Calculated properties

Experiment gives unstrained AlAs (F-43m) a smallest direct gap of 3.1 eV (300 K, at Gamma). When AlAs (under biaxial strain of +1.5% in the (110) plane) is calculated with HSE03, the calculated minimum direct energy gap is 2.361 eV. We ran PBEsol on Al3P2As in P3m1 and found that its calculated minimum direct energy gap is 2.347 eV. In experiments on unstrained GaP (F-43m), the smallest direct gap is 2.77 eV (E0 transition). We ran r2SCAN on GaP (under biaxial strain of +1.6% in the (001) plane) and found that its calculated minimum direct energy gap is 2.061 eV. When AlGaN2 in P4/mmm (uniaxially strained by -2% along [001]) is calculated with HSE06@PBE, the calculated minimum direct energy gap is 3.308 eV. We ran rev-vdW-DF2 on GeSi3 in P-4m2 and found that its calculated minimum direct energy gap is 0.628 eV. In experiments on CdTe (P63mc), the band gap is 1.47 eV (film, UV-Vis absorption). When wurtzite CdTe (at 1.5 GPa) is calculated with PBEsol, the calculated minimum direct energy gap is 0.784 eV. We ran HSE06@PBE on layered perovskite F4K2Mg and found that its calculated minimum direct energy gap is 9.045 eV. In experiments on unstrained AlP (zincblende, F-43m), the smallest direct gap is 3.62 eV (298 K). We ran GW (G₀W₀@PBE) on cubic AlP (under biaxial strain of +1% in the (001) plane) and found that its calculated minimum direct energy gap is 4.012 eV. Experimentally, unstrained SZn (2H, P63mc) has a band gap of 3.91 eV (2 K, gap at Gamma). When 2H-SZn (under biaxial strain of -2% in the (0001) plane) is calculated with PBEsol, the calculated minimum direct energy gap is 2.143 eV. We ran HSE06@PBE on AlBN2 in Cm (under biaxial strain of +1% in the (001) plane) and found that its calculated minimum direct energy gap is 4.776 eV. When GaIn2N3 in P-3m1 is calculated with r2SCAN, the calculated minimum direct energy gap is 1.059 eV. As measured, BaF2 (fluorite, Fm-3m) at ambient pressure has a smallest direct gap of 11.0 eV (single crystal, Γ15-Γ1 interband transition, above exciton peak, reflection spectra). We ran PBE on fluorite-type BaF2 (at 4 GPa) and found that its calculated minimum direct energy gap is 7.328 eV. Measurements on unstrained C (diamond, Fd-3m) find a smallest direct gap of 7.3 eV. We ran RPBE on diamond (C) (+1.6% biaxial strain parallel to (001), zero out-of-plane strain) and found that its calculated minimum direct energy gap is 5.190 eV. In the lab, OZn (P63mc) shows a band gap of 3.2 eV (bulk). We ran mBJ on OZn and found that its calculated minimum direct energy gap is 2.628 eV. As measured, SeZn (P63mc) has a band gap of 2.8 eV (wurtzite, 300 K, direct). When wurtzite SeZn is calculated with WC, the calculated minimum direct energy gap is 1.245 eV. We ran HSE06 on CdMg2N2 in P-3m1 and found that its calculated minimum direct energy gap is 1.886 eV. In the lab, Li3Sb (Fm-3m) shows a smallest direct gap of 3.1 eV (film, optical). We ran GW (G₀W₀@PBEsol) on β-Li3Sb (uniaxially strained by +1.6% along [110]) and found that its calculated minimum direct energy gap is 3.105 eV. We ran PBE0 on Ga2AlAs3 in I-4m2 (+1.5% uniaxial strain along [100]) and found that its calculated minimum direct energy gap is 2.146 eV. Experiment gives unstrained SiC (3C, F-43m) a smallest direct gap of 6.0 eV (298 K). When 3C-SiC in F-43m (+2% uniaxial strain along [110], other dimensions held) is calculated with LDA, the calculated minimum direct energy gap is 4.394 eV. We ran HSE06 on macedonite (O3PbTi) (under biaxial strain of -2% in the (001) plane) and found that its calculated minimum direct energy gap is 3.881 eV. In experiments on RbI (rocksalt, Fm-3m) at ambient pressure, the band gap is 6.1 eV. We ran GW (G₀W₀@PBE) on rock-salt RbI in Fm-3m (at 1 GPa) and found that its calculated minimum direct energy gap is 6.085 eV. When O3-NaO2Sc (at 8 GPa) is calculated with GW (G₀W₀@PBEsol), the calculated minimum direct energy gap is 7.275 eV. We ran GW (G₀W₀@PBE) on Li2NaSb in Fm-3m and found that its calculated minimum direct energy gap is 2.658 eV. In experiments on BN (hexagonal (layered), P63/mmc), the smallest direct gap is 6.42 eV (film, 300 K, photocurrent excitation spectroscopy). We ran rev-vdW-DF2 on BN in P-6m2 (-3% biaxial strain in the (0001) plane) and found that its calculated minimum direct energy gap is 4.645 eV.